First-principles data

| formula | space group | system | method | remark | result | lab value |
|---|---|---|---|---|---|---|
| Ga4CoTiGe | P4/mmm, no. 123 | - | r²SCAN | - | magnetic moment 0.00 μB/atom | - |
| Ga12La5Ba3 | P-6m2, no. 187 | - | r²SCAN+rVV10 | - | volume 28.0 Å³/atom | - |
| Y2Ba2Si2O9 | P2_1/c, no. 14 | - | G0W0 with spin-orbit coupling | - | theoretical band gap 7.03 eV | - |
| B2O3 | P-62c, no. 190 | - | r²SCANh | - | formation energy -2.52 eV/atom | B2O3 (hexagonal, P3121): formation enthalpy = -1272.8 kJ/mol, or -2.6383 eV/atom (298 K) |
| Nb11WB12O | Pm | no spin | r²SCAN | - | density 7.98 g/cm³; cohesive energy 6.98 eV/atom; states at Fermi level 0.29 per eV per atom | - |
| Ti2YRbO6 | P4/mmm, no. 123 | element: O, temperature: 1200, vacancies: 2 | PET-MAD corrected by r²SCAN, by classical dynamics | - | log10 of O's tracer diffusion coefficient (or its upper limit) at 1200 K with 2% of its sites empty, in dynamics under a potential corrected by DFT -6.88 cm²/s; log ionic conductivity of O (or its upper limit) at 1200 K with 2% of its sites empty -1.29 log₁₀ of S/cm | - |
| AlIn2Mg4CuAgLiS10 | P2_1, no. 4 | - | HSE | - | theoretical least direct gap 2.53 eV; theoretical band gap with spin-orbit coupling 2.52 eV | - |
| IrTa7Nb7ReO40 | P1 | (001) surface | r²SCAN | - | surface energy 0.68 J/m2 | - |
| Na3HI2 | Cmcm, no. 63 | - | r²SCAN | - | hole self-trapping energy 0.94 eV; depth of the self-trapped hole's level 4.47 eV | - |
| ReTa2N(10-17) slab | R-3m, no. 166 | - | r²SCAN | - | surface energy 2.16 J/m2 | - |
| Y8Ir | P-3m1 | - | GGA-PBEsol | - | volume 30.1 Å³/atom | - |
| Ti2BC | P2_1/m, no. 11 | - | r²SCAN | - | formation energy -0.94 eV/atom | - |
| CsHfV12Sn7Sb7 | P-6m2 | - | r²SCAN+rVV10 | - | largest atomic moment 1.00 μB; magnetisation 0.00 T; size of the spin polarisation at Fermi level 0.00 %; lead of parallel spins over the best other order -14 meV per magnetic atom | - |
| Tc2Zr(0001) slab | P6_3/mmc, no. 194 | - | RPBE | - | adsorption energy of N by RPBE -1.12 eV; adsorption energy of O by RPBE -1.65 eV; adsorption energy of N less that of O by RPBE 0.54 eV | - |
| Ta4Zr2S | P4/nmm, no. 129 | - | r²SCAN | - | volume 19.0 Å³/atom | - |
| NaLaOTe | P4/nmm | (001) surface | r²SCAN+rVV10 | - | semilocal ionisation energy 3.39 eV; semilocal electron affinity 0.88 eV | - |
| CaYNi4 | F-43m | - | r²SCAN | - | volume 15.0 Å³/atom | - |
| LiPdIn2 | Fm-3m | (210) surface | r²SCAN+rVV10 | - | work function 3.69 eV | - |
| Nb14O17 | Cmmm, no. 65 | - | r²SCAN | - | density 6.48 g/cm³; energy above competing phases 42 meV/atom; cohesive energy 6.82 eV/atom; states at Fermi level 0.26 per eV per atom | - |
| Al2ReTi3 | P-3m1, no. 164 | - | r²SCAN | - | shear modulus 65 GPa; Young's modulus 173 GPa | - |
| GaSrSbO | P6_3mc, no. 186 | - | r²SCAN+rVV10 | - | density 5.24 g/cm³; energy above competing phases 7 meV/atom; cohesive energy 4.32 eV/atom | - |
| SnNb2TaC2 | P-6m2, no. 187 | non-spin-polarized | r²SCAN | - | formation energy -0.48 eV/atom | - |
| FeMn2SbO6(011) slab | P2_1/c, no. 14 | - | r²SCAN+U | may be polar | surface energy 1.39 J/m2 | - |
| BeCdS2 | I-42d, no. 122 | - | HSE | - | magnetic moment 0.00 μB/atom | - |
| SrY2Ge4O12 | P4/nbm | (110) surface, another cut | r²SCAN | may be polar | surface energy 1.57 J/m2 | - |
| Mg2Pt13Ag5 | C2/m | - | r²SCAN | - | density 16.56 g/cm³; energy above competing phases 42 meV/atom; states at Fermi level 0.78 per eV per atom | - |
| AlGaCa2O5(141) slab | Pnma, no. 62 | - | r²SCAN | - | surface energy 1.44 J/m2 | - |
| MgPt4Sn | I4/mmm | - | GGA-PBEsol | - | bulk modulus 86 GPa | - |
| MgBi2Te4(101) slab | C2/m, no. 12 | - | r²SCAN+rVV10 | - | surface energy 0.32 J/m2 | - |
| K2Si4O9 | R3m, no. 160 | - | r²SCAN | - | volume 18.0 Å³/atom | K2Si4O9 (P63/m): volume = 12.00 Å³/atom (diffraction) |
| Ta2Fe3Co4Pd9 | P4/mmm | (001) surface | r²SCAN | - | surface energy 1.52 J/m2 | - |
| InAl3Sb4 | Pmc21 | - | DD-r²SCANH with spin-orbit coupling | - | excess of the least direct gap over the band gap by DD-r2SCANH 0.00 eV | - |